Simulation summary

* BaPd₃Ga₄ [P4/mmm], Zn dopant on a Ga site, 1 in 16: PBEsol substitution energy 0.39 eV
* TaCo5Al4 [P4/mmm]: BLYP density of states within about 0.2 eV of the Fermi level 0.395 states/eV per atom
* La₂AuCu₄Si₃ [C222], Ga dopant on a Si site (4-fold site), 1 in 9: PET-OMAD-S (machine-learned potential) substitution energy 0.05 eV
* SnTiO₃(010) slab [P2₁/m], 5.6 Å film: HSE06 calculated band gap 3.63 eV; vs experiment: bulk SnTiO3 (R-3): band gap = 1.82 eV (powder, diffuse reflectance)
* ordered Hf₀.₄Zr₀.₆Se₁.₄Te₀.₆ [Cm], free-standing 2D crystal, 1 layer: HSE06+D3(BJ) (remark: doubtful: it includes the strain energy of another functional's geometry) energy of formation -1.20 eV/atom
* Zr4NbCN4 [R-3m], neutral Nb-on-Zr antisite (next to 3 C and 3 N), 30-atom cell, from the pure elements: optPBE-vdW (remark: doubtful: it includes the strain energy of another functional's geometry) defect formation energy 1.04 eV
* AgAlSnSe₄ [Imma], P dopant on a Se site (next to 1 Ag, 2 Al and 1 Sn), 1 in 16: BEEF-vdW substitution energy 1.56 eV
* TiMoC [R3m], neutral Ti vacancy defect (site 1 of 2), 24-atom cell, from the pure elements: TM (remark: doubtful: it includes the strain energy of another functional's geometry) defect formation energy 4.43 eV